compound & space group & case & theory & remark & result & measured \\
\hline
Tl$_2$Sc$_2$As$_2$O & I4/mmm, #139 & - & HSE06 hybrid DFT & - & computed band gap 0.0 eV & - \\
Ga$_2$Al$_4$N$_5$P & P3m1, #156 & - & r2SCAN+SOC & - & density of states within about 0.4 eV of the Fermi level 0.042 states/eV per atom & - \\
KBiN$_2$ & Fd$\bar{3}$m, #227 & - & DFT-LDA & - & formation energy 0.9 eV/atom & - \\
CuCNS & P63mc & +1.12% shear strain between [0001] and [11-20] & mTASK & - & computed smallest direct gap 3.736 eV & CuCNS (rhombohedral beta-CuCNS, R3m): smallest direct gap = 3.84 eV (film, UV-vis absorption) \\
Mg2ZnAl & P63/mmc & - & DFT-LDA & doubtful & density of states within about 0.2 eV of the Fermi level 0.326 states/eV per atom & - \\
molybdenum disulfide (MoS$_2$) & P$\bar{6}$m2, #187 & +1.5% biaxial strain in the (0001) plane & HSE06+D3 & - & lattice constant a 3.181 Å; lattice constant c 19.12 Å; density 4.760 g/cm³; mean distance to the nearest neighbour 2.392 Å; shortest distance from Mo to its first shell of neighbours 2.392 Å; longest distance from Mo to its first shell of neighbours 2.392 Å & unstrained MoS2 (molybdenite, P63/mmc): density = 4.9982 g/cm³ (299 K, X-ray diffraction) \\
FeAs$_3$O$_7$ & C222$_1$, #20 & - & r2SCAN meta-GGA & not the ground state; doubtful: it relaxed to a cell whose proportions differ from the given one's by over 8% & net magnetic moment 0.5 μB/atom & - \\
MgNb$_2$Pt$_9$ & P4/mmm, #123 & - & HISS & - & density of states within about 0.4 eV of the Fermi level 0.247 states/eV per atom & - \\